Simulation summary

Ge3Te4 (R-3m) by vdW-DF3-opt1 => volume 27.1 Å³/atom
CoAu2CuSn2 (Immm), under uniaxial strain of -0.75% in the [100] direction by AM05 (remark: not the ground state) => calculated band gap 0.00 eV
LaRhPoO6 (P312) by revTPSS => calculated smallest direct gap 1.233 eV
MgSn2S2Se (I4/mmm), constrained to the MgPb2S2Se lattice by HSE06 => mean distance to the nearest neighbour 2.643 Å, mean distance from the Sn site to its 6 nearest neighbours 2.991 Å
ZrMoSe3Te (P3m1), pressurized to 2 GPa by rVV10 => lowest optical phonon at the zone centre (negative if imaginary) 23.21 cm⁻¹
InAlP2 (R3m) by RS-DDH => calculated smallest direct gap 2.210 eV [experimental value: Al0.5In0.5P (alloy, F-43m): smallest direct gap 2.61 eV (film, 6e+17 carriers per cm³, p-type cladding layer in laser structure, photoreflectance)]
Cu2ZnICl3 (Cm) by r2SCAN => static dielectric constant 6.3
CsAlSbH (R3m) by PBEsol+SOC => calculated smallest direct gap 1.406 eV
Ga2Al3PSb4 (R3m) by WC (remark: doubtful: it includes the strain energy of another functional's geometry) => formation energy -0.18 eV/atom
Ir2Al3 (I4/mmm) by PBEsol+SOC => density of states within about 0.2 eV of the Fermi level 0.563 states/eV per atom
ZrHfZn (I4mm) by HSE06 => elastic Debye temperature 318.3 K
TiTaC (P21/m) by PBEsol (remark: without LO-TO splitting) => highest zone-center phonon 676 cm-1
Cu2InGaS4 (I-4), +0.75% uniaxial strain along [110] by r2SCAN => volume 19.9 Å³/atom
MgRuCuSn (F-43m) by PBEsol+DMFT => largest lasting moment of a d shell in the paramagnet 0.141 μB, largest instantaneous moment of a d shell 1.366 μB, mass enhancement of the quasiparticles 1.163
Ti2CuB2 (Cmmm) by r2SCAN => lattice constant a 3.007 Å, lattice constant b 10.79 Å, lattice constant c 3.315 Å, density 5.582 g/cm³, mean distance to the nearest neighbour 2.087 Å
TaFePtPd (I-4m2), +2% biaxial strain in (001), no Poisson relaxation by EAM (force field) (remark: doubtful: it relaxed to a cell whose proportions differ from the given one's by over 8%) => energy relative to the unstrained cell 15.29 meV/atom, mean in-plane stress, positive in tension 7.901 GPa
MgZrCuAg (F-43m), constrained to the MgZrAuAg lattice by TPSS => density of states within about 0.2 eV of the Fermi level 0.529 states/eV per atom, mean Fermi velocity 4.388 10⁵ m/s
Ba3TaN3 (Cmcm) by r2SCAN => volume 23.3 Å³/atom
CaMgSeS (Amm2), uniaxial [010] strain of -3.6%, laterally clamped by rSCAN => energy relative to the unstrained cell 8.916 meV/atom, uniaxial stress, positive in tension -3.362 GPa
TaCo3 (I4/mmm) by PBEsol+SOC => density of states within about 0.2 eV of the Fermi level 1.115 states/eV per atom, largest spin moment on one atom 0.894 μB, largest orbital moment on one atom, in size 0.054 μB
Mo2BP (P63/mmc) by PET-OMAD-S (machine-learned potential) (remark: without LO-TO splitting) => highest zone-center phonon 611 cm-1
Au5Ag (P4/mmm) by r2SCAN+rVV10 (remark: doubtful) => density of states within about 0.2 eV of the Fermi level 0.238 states/eV per atom
AlPOS3 (P1) by LDA (remark: doubtful) => hole mass (harmonic mean over directions) 1.252 m_e
Ca2OTe (P4/nmm) by GLLB-SC => hole mass (harmonic mean over directions) 0.902 m_e
CaAl2S4 (R-3m) by vdW-DF3-opt2 => calculated smallest direct gap 1.559 eV [experimental value: CaAl2S4 (Fddd): optical gap 4.83 eV (at 13 K, by optical absorption, on a single crystal)]
SrZn2Al2 (P4/mmm) by PBEsol => formation energy -0.26 eV/atom
ZnPt (Pm-3m) by LDA (remark: doubtful: the cell is unstable against strain in DFT) => elastic constant C11 157.3 GPa, elastic constant C12 250.6 GPa, elastic constant C44 102.0 GPa
Mg3Sc4Hf (P4/mmm) by MS-B86bl => formation energy -0.02 eV/atom
Cs2Ag2HfS4 (C222) by MACE-MPA-0 (machine-learned potential) => volume 30.6 Å³/atom
InGaN2 (I-42d), -1% isotropic strain within the (001) plane by CHGNet 0.3.0 (machine-learned potential) => energy relative to the unstrained cell 1.164 meV/atom, mean in-plane stress, positive in tension -1.276 GPa
D019 Ni3In, +1.5% isotropic strain within the (11-20) plane by r2SCAN => lattice constant a 5.330 Å, lattice constant c 4.247 Å, density 9.381 g/cm³, mean distance to the nearest neighbour 2.511 Å, shortest distance from Ni to its first shell of neighbours 2.476 Å, longest distance from Ni to its first shell of neighbours 2.851 Å [experimental value: unstrained Ni3In (P63/mmc): a = 5.332, c = 4.234 Å]
Sr2SnO2Se2 (C2/m) by r2SCAN+D3(BJ)-ATM (remark: doubtful) => electron effective mass 0.29 m_e